Simulation summary

Compound, Symmetry, Method, ΔEf [eV atom⁻¹], measured
TbAgO2, No. 166, r²SCAN, -2.48, -
Ba3B2S6, C2/c, r²SCAN, -1.67, -
CsAsCl4, No. 57, r²SCAN, -1.34, -
Hf3N, No. 167, r²SCAN, -1.03, -
Cu2In2SiS6, No. 5, r²SCAN, -0.67, -
DyAlCO, No. 166, r2SCAN+rVV10, -1.90, -
LiSrGa4, No. 187, r²SCAN, -0.45, -
anosovite-type tritantalum pentanitride, -, HSE06+D3, -1.14, "formation enthalpy -849.8 kJ/mol (powder, high-temperature oxide melt drop solution calorimetry)"
BaV4O9, No. 85, r2SCAN+U, -2.65, -
NaSc2S3, C2/m, r²SCAN, -2.04, -
K2PtSe2, Immm, r2SCAN+rVV10, -1.06, -
BaSrZr2O6, No. 65, r²SCAN, -3.57, -
Ru4Rh5, No. 166, r²SCAN, 0.00, -
NiAs-type IrSn, -, r2SCAN+rVV10, -0.26, -
Ta4Ga2C, No. 164, r²SCAN, -0.33, -
m-Nb12O29, -, r2SCANh, -2.89, -